Simulation summary

Ga2LuPd (Cmmm, no. 65) was studied in PET-OMAD-S (machine-learned potential) (remark: doubtful: it relaxed to a cell whose proportions differ from the given one's by over 8%), where its volume equals 18.1 Å³/atom.
Cr2InO8Sr3 (Pmm2, no. 25) was studied in PBE+U, where its lattice constant a equals 3.854 Å, its lattice constant b equals 12.47 Å and its lattice constant c equals 3.887 Å.
FeHO2 (Pmn2_1, no. 31) was studied in GGA-PBEsol, where its volume equals 6.8 Å³/atom. Experiment gives FeHO2 (Cmc21) a volume of 9.31 Å³/atom (diffraction).
Al2C4Ti3V3 (P3m1, no. 156) was studied in PET-OMAD-S (machine-learned potential), where its lowest optical phonon at the zone centre (negative if imaginary) equals 79.45 cm⁻¹.
FeMnNi3Pd3 (P2/m, no. 10) was studied in MACE-MPA-0 (machine-learned potential), where its lowest optical phonon at the zone centre (negative if imaginary) equals 96.94 cm⁻¹.
Se4SnZr (I-4, no. 82) (+3% biaxial strain parallel to (001)) was studied in HSE06@PBE, where its calculated smallest direct gap equals 2.160 eV.
Within MACE-MPA-0 (machine-learned potential), MnFePd (I4mm) (+3.6% shear strain between [001] and [100]) is found to have an energy relative to the unstrained cell of 5.029 meV/atom and a shear stress of 3.239 GPa.
Within r²SCAN, Cl2K5PS4 (Amm2, no. 38) is found to have a calculated smallest direct gap of 3.249 eV.
A sheet of SnSe was studied in LDA, where its electron affinity equals 3.73 eV.
Within LDA (VWN), Mg2SnSiO6 (R3) (+3% biaxial strain in the (0001) plane) is found to have a calculated band gap of 2.75 eV.
Within vdW-DF, AlLi2Rh (F-43m, no. 216) (under uniaxial strain of +3.6% in the [110] direction, other dimensions fixed) is found to have a density of states within about 0.2 eV of the Fermi level of 0.359 states/eV per atom, a mean Fermi velocity of 7.215 10⁵ m/s and a uniaxial stress, positive in tension of 4.255 GPa.
SnHgSTe (Pmm2) (on the lattice of PbHgSTe) was studied in GGA-PBEsol, where its density of states within about 0.2 eV of the Fermi level equals 0.161 states/eV per atom and its mean Fermi velocity equals 5.239 10⁵ m/s.
HfN6Zr5 (Pmmm, no. 47) ([010]–[100] shear strain: +1.8%) was studied in PET-OMat-S (machine-learned potential), where its energy relative to the unstrained cell equals 1.229 meV/atom and its shear stress equals 1.817 GPa.
Within r²SCAN, Heusler Co2MnSi (Fm-3m) is found to have a volume of 11.0 Å³/atom. In the lab, it shows a volume of 11.09 Å³/atom (diffraction).
Ba3O9Sn2Zr (P-3m1, no. 164) was studied in MACE-MPA-0 (machine-learned potential), where its volume equals 14.9 Å³/atom.
CdHgSSe (P3m1, no. 156) (uniaxial strain ∥ [11-20]: -0.75%) was studied in Stillinger-Weber (force field), where its energy relative to the unstrained cell equals 0.383 meV/atom and its uniaxial stress, positive in tension equals -0.576 GPa.
Within PBE+D3, Bi2In3Sb (Pmm2, no. 25) (+2% biaxial strain parallel to (001)) is found to have a volume of 30.9 Å³/atom.
Ni2In-type Mn2Sn was studied in GGA-PBEsol, where its resistivity times mean free path, ρλ (along c) equals 14.99 10⁻¹⁶ Ω m².
AlLaO6Ti2 (Cm, no. 8) (lattice fixed to that of LaTi2SbO6) was studied in vdW-DF-C09, where its calculated smallest direct gap equals 0.702 eV.
CdS2Zn (R3m, no. 160) was studied in MACE-MPA-0 (machine-learned potential), where its shear modulus (Hill average) equals 21.45 GPa, its Young's modulus (Hill average) equals 57.19 GPa, its elastic constant C11 equals 89.95 GPa, its elastic constant C12 equals 40.23 GPa, its elastic constant C13 equals 36.17 GPa and its elastic constant C33 equals 110.6 GPa.
CdCuS2 (P3m1, no. 156) was studied in AM05 (remark: without LO-TO splitting), where its top optical phonon equals 317 cm-1.
NiPdPt2Si4 (Pm, no. 6) ([001]–[100] shear strain: +1.5%) was studied in GGA-PBEsol, where its density of states within about 0.2 eV of the Fermi level equals 0.268 states/eV per atom, its energy relative to the unstrained cell equals 1.092 meV/atom and its shear stress equals 1.675 GPa.
ZnTe (F-43m) (-0.8% uniaxial strain along [001]) was studied in PET-OMAD-S (machine-learned potential), where its energy relative to the unstrained cell equals 0.189 meV/atom and its uniaxial stress, positive in tension equals -0.292 GPa.
Within SevenNet-0 (machine-learned potential), Pb2HfSnO6 (P4/m) (-2.25% biaxial strain in the (001) plane, other dimensions held) is found to have an energy relative to the unstrained cell of 15.58 meV/atom and a mean in-plane stress, positive in tension of -8.219 GPa.